HgZnTe2 in P3m1 | GGA-PBEsol | V/N: 31 Å³/atom
ZnGa2 in P4/mmm | PET-OMat-S (machine-learned potential) | V/N: 18 Å³/atom
W2Re2S4TeSe3 in Pm, at a pressure of 2 GPa | PBE+D3(BJ) | V/N: 18 Å³/atom
Mn3CuZn4 in Im-3m, (111) biaxial strain, ε = -3% | SevenNet-0 (machine-learned potential) | V/N: 13 Å³/atom
Mo3TlTe3 in P63/m, uniaxially strained by -0.8% along [0001] | PET-MAD-S 1.6 (machine-learned potential) | V/N: 27 Å³/atom; vs experimental value: unstrained Mo3TlTe3 (P63/m): volume 25.20 Å³/atom (diffraction)
La2YTaO7 in Cmmm, at a pressure of 5 GPa | PET-OMat-S (machine-learned potential) | V/N: 14 Å³/atom
NaNbO2S in P4/mmm, at a pressure of 20 GPa | SevenNet-0 (machine-learned potential) | V/N: 14 Å³/atom
ScCu2GaO4 in P2/m | MACE-MPA-0 (machine-learned potential) | V/N: 12 Å³/atom
SrCaNb2O6 in P4/mmm | MACE-MPA-0 (machine-learned potential) | V/N: 13 Å³/atom
Ti3Pt3GeSi2 in P-62m | r²SCAN | V/N: 15 Å³/atom
In4Ga3AlN8 in Pm | GGA-PBE | V/N: 14 Å³/atom
SrRu2PbO6 in P4/mmm, at a pressure of 2 GPa | GGA-PBE | V/N: 12 Å³/atom
GaAlAsP in Pm, uniaxially strained by -1.5% along [010] | GGA-PBEsol | V/N: 21 Å³/atom
LiNbO3 in Amm2 | GGA-PBEsol | V/N: 12 Å³/atom; vs experimental value: LiNbO3 (R3c): volume 10.62 Å³/atom (293 K, diffraction)
Hg2SbBr in R3m | PBE+D3(BJ) | V/N: 36 Å³/atom
Al2InN3 in P-3m1 | PET-OMat-S+D3(BJ) (machine-learned potential) | V/N: 10 Å³/atom
SnGeSSe in Pmc21, (001) biaxial strain, ε = -1% | rev-vdW-DF2 | V/N: 24 Å³/atom
alpha-Zr in P63/mmc, +2% uniaxial strain along [11-20] | PET-OMat-S (machine-learned potential) | V/N: 24 Å³/atom; vs experimental value: unstrained Zr (P63/mmc): volume 23.28 Å³/atom (diffraction)
Ni3Fe in I4/mmm, -1.2% biaxial strain in the (001) plane | CHGNet 0.3.0 (machine-learned potential) | V/N: 11 Å³/atom; vs experimental value: unstrained Ni3Fe (Pm-3m): volume 11.14 Å³/atom (diffraction)
VN in P63mc, (0001) biaxial strain, ε = +0.5% | PET-MAD-S 1.6 (machine-learned potential) | V/N: 11 Å³/atom; vs experimental value: unstrained VN (Fm-3m): volume 8.77 Å³/atom (diffraction)
NbWO5 in I4mm, at a pressure of 2 GPa | PET-OMat-S (machine-learned potential) | V/N: 19 Å³/atom
Ge4SSe2Te in Pm, (001) biaxial strain, ε = -1% | rev-vdW-DF2 | V/N: 24 Å³/atom
MoPdGe2 in P21 | PET-OMat-S (machine-learned potential) | V/N: 16 Å³/atom
Mo2IrCo in P3m1 | MACE-MPA-0 (machine-learned potential) | V/N: 14 Å³/atom
NbW2RuO8 in Cmmm | PET-OMat-S (machine-learned potential) (remark: doubtful: it relaxed to a cell whose proportions differ from the given one's by over 8%) | V/N: 12 Å³/atom
Zn2SnSiO6 in R3, (0001) biaxial strain, ε = +1.2% | GGA-PBE | V/N: 11 Å³/atom
HfNbTa2Mo4 in P4/mmm | SevenNet-0 (machine-learned potential) | V/N: 17 Å³/atom
t-Se | GGA-PBEsol | V/N: 24 Å³/atom; vs experimental value: volume 27.26 Å³/atom (diffraction)
LaPbAlTiO6 in P42/mmc, (001) biaxial strain, ε = -2% | PET-MAD-S 1.6 (machine-learned potential) | V/N: 11 Å³/atom
TiMoSi2 in P21/m, uniaxially strained by -2.4% along [001] | MACE-MPA-0 (machine-learned potential) (remark: doubtful: it relaxed to a cell whose proportions differ from the given one's by over 8%) | V/N: 14 Å³/atom
Cs2TaVS6 in Fm-3m | GGA-PBE | V/N: 23 Å³/atom
WMoS2Se2 in P3m1, (0001) biaxial strain, ε = -3.6% | PET-OMat-S+D3(BJ) (machine-learned potential) | V/N: 18 Å³/atom